DFT results

Calculations on InMg (space group P4/mmm, tetragonal) with PBE yield a K0 of 39 GPa.
Calculations on GaFeCuO4 (space group C2/c, monoclinic) with r2SCAN yield a theoretical density of 5.77 g/cc and an atomisation energy per atom of 4.74 eV per atom.
Calculations on Eu2NI (space group R-3m, rhombohedral) with r2SCAN yield an average volume per atom of 24.8 A^3/atom.
With r²SCAN+rVV10, we obtain for AlNiO3 (space group R3, rhombohedral) a largest site-resolved magnetic moment of 1.48 μ_B, a spontaneous magnetization of 0.27 T and an energy gain of the FM state over the most stable alternative spin configuration of 5 meV per magnetic atom.
Calculations on CdCl2-type NiCl2 (space group R-3m, rhombohedral) with r²SCAN+rVV10 yield an average volume per atom of 21.4 A^3/atom. Measurements on it find a volume of 20.31 Å³/atom (diffraction).
With PBE, we obtain for NbSrLiO4 (space group I-4, tetragonal) a theoretical density of 3.95 g/cc, an energy relative to competing phases of 31 meV/atom and an atomisation energy per atom of 5.95 eV per atom.
Calculations on RhGd (space group Pm-3m, cubic) with r2SCAN yield a net magnetic moment μ of 3.48 μB/atom. Measurements on RhGd (phase not stated) find a saturation moment per atom of 3.3 μB (4.2 K).
With r²SCAN+U+rVV10, we obtain for K3MnBr5 (space group P63/mcm) a net magnetic moment μ of 0.00 μB/atom.
Calculations on W2Na3O7 (space group I4/mmm, tetragonal) with r²SCAN+U yield a net magnetic moment μ of 0.04 μB/atom.
With r2SCAN, we obtain for Al8NiFe4 (space group I4/mmm, tetragonal) a theoretical density of 5.17 g/cc, an energy relative to competing phases of 16 meV/atom, an atomisation energy per atom of 4.31 eV per atom and a DOS at EF of 0.14 per eV per atom.
Calculations on RbSmSe2 (space group R-3m) with PBE yield an average volume per atom of 32.4 A^3/atom. Experimentally, it has a volume of 31.26 Å³/atom (153 K, diffraction).
With PBE, we obtain for Ir4ZnB3 (space group Pmmm) an average volume per atom of 11.7 A^3/atom. Measurements on it find a volume of 11.44 Å³/atom (diffraction).
With r²SCAN+rVV10, we obtain for Na2CuBe3P3 (space group Cm) a theoretical density of 2.88 g/cc, an energy relative to competing phases of 64 meV/atom and an atomisation energy per atom of 3.60 eV per atom.
Calculations on Sn2KBr5 (space group I4/mcm, tetragonal) with HSEsol yield an E_f of -1.09 eV per atom.
With HSE06, we obtain for Na2H5B (space group Pc, monoclinic) a calculated minimum direct energy gap of 5.34 eV.
With HSE06, we obtain for Al3BC3 (space group P63, hexagonal) a calculated Eg of 2.44 eV.
With HSE06, we obtain for YVO3 (space group Pnma) an E_f of -3.28 eV per atom.
Calculations on CrNi6Si (space group P4/mmm) with r2SCAN yield a rigidity modulus of 88 GPa and a Young's modulus of elasticity of 232 GPa.
With PBEsol, we obtain for HfRaO3 (space group Pm-3m, cubic) a theoretical density of 10.17 g/cc.
Calculations on SrAg2O4 (space group I41/a) with r2SCAN yield a calculated Eg of 1.29 eV.
With PBE, we obtain for Ta2YSi2 (space group P4/mbm, tetragonal) a theoretical density of 9.21 g/cc, an energy relative to competing phases of 74 meV/atom, an atomisation energy per atom of 6.53 eV per atom and a DOS at EF of 0.60 per eV per atom.
With HSE06, we obtain for AlLiNa2P2 (space group P-4m2, tetragonal) a calculated Eg of 2.15 eV.
Calculations on CoCs4O2Te (space group Imm2, orthorhombic) with r2SCAN yield a largest site-resolved magnetic moment of 2.16 μ_B, a spontaneous magnetization of 0.00 T and an energy gain of the FM state over the most stable alternative spin configuration of -2 meV per magnetic atom.
With r2SCAN, we obtain for SrNd2Al2O7 (space group I4/mmm) an average volume per atom of 11.7 A^3/atom.